Simulation summary

tetragonal V2PdCu (space group #123) by LDA → volume 12.5 Å³ per atom
beta-Cu2As2O7, under uniaxial strain of -1.6% in the [001] direction by PBEsol → volume 12.4 Å³ per atom; vs lab value: unstrained Cu2As2O7 (C2/c): volume 12.40 Å³/atom (293 K, diffraction)
hexagonal MoGe2 (space group #180), (0001) biaxial strain, ε = +0.75% by r2SCAN0 → volume 14.8 Å³ per atom; vs lab value: unstrained MoGe2 (Pnma): volume 15.65 Å³/atom (diffraction)
hexagonal Sc3Hf3MnTeSe (space group #174), FM state by PBEsol → volume 19.6 Å³ per atom
tetragonal LuScSi (space group #139), (001) biaxial strain, ε = -2% by PBEsol → volume 20.4 Å³ per atom
WPd7 (space group I4/mmm), at 1.5 GPa by EAM (force field) → volume 15.1 Å³ per atom
monoclinic BeSe2 (space group #12), external pressure of 2 GPa by PBEsol+D3 → volume 17.7 Å³ per atom
monoclinic TiNb4 (space group #12), under uniaxial strain of -1.6% in the [100] direction by PET-OMat-S (machine-learned potential) → volume 18.0 Å³ per atom
triclinic Cu3As2O8 (space group #2) by HSE06 (remark: not the ground state) → volume 12.3 Å³ per atom; vs lab value: Cu3As2O8 (P21/c): volume 11.37 Å³/atom (diffraction)
NaCl-type UBi by r2SCAN → volume 34.5 Å³ per atom; vs lab value: volume 32.22 Å³/atom (diffraction)
orthorhombic SnO (space group #29) by r2SCAN+rVV10 → volume 19.0 Å³ per atom; vs lab value: SnO (P4/nmm): volume 18.13 Å³/atom (296 K, diffraction)
tetragonal MnCu4S5 (space group #82), (001) biaxial strain, ε = -2% by MACE-MPA-0 (machine-learned potential) → volume 17.8 Å³ per atom
orthorhombic Ti7W5 (space group #65), (001) biaxial strain, ε = +3% by PET-MAD-S 1.6 (machine-learned potential) → volume 17.0 Å³ per atom
hexagonal AsS (space group #194), external pressure of 4.5 GPa by r2SCAN+D3(BJ) → volume 17.4 Å³ per atom; vs lab value: AsS (P21/c) at ambient pressure: volume 24.89 Å³/atom (296 K, diffraction)
A15 Ti3Ir (space group #223), under uniaxial strain of +2.25% in the [110] direction by r2SCAN → volume 15.7 Å³ per atom; vs lab value: unstrained Ti3Ir (Pm-3n): volume 15.64 Å³/atom (diffraction)
tetragonal ordered CuIn0.5Ga0.5S2 (space group #121), external pressure of 3 GPa by HSE06 → volume 19.4 Å³ per atom
rhombohedral Ti5Pt4NiGe5 (space group #160), external pressure of 3 GPa by PBEsol → volume 16.5 Å³ per atom
orthorhombic MnB4 (space group #71) by PBEsol → volume 7.2 Å³ per atom; vs lab value: MnB4 (C2/m): volume 7.33 Å³/atom (diffraction)
C4H2N2Se4 (space group P21/c), at 4.5 GPa by rVV10 → volume 13.4 Å³ per atom
hexagonal Ti4InSn (space group #187) by vdW-DF3-opt1 → volume 17.9 Å³ per atom
trigonal V3FeAl2C2 (space group #156) by PBEsol → volume 11.5 Å³ per atom
tetragonal MgMnNi2N (space group #123) by LAK (remark: doubtful) → volume 12.1 Å³ per atom
H3PO4 (space group Cm), at 4 GPa by HSE06+D3 → volume 8.1 Å³ per atom; vs lab value: H3PO4 (P212121) at ambient pressure: volume 8.64 Å³/atom (295 K, diffraction)
PtCoSn (space group C2/m) by MACE-MPA-0 (machine-learned potential) → volume 15.7 Å³ per atom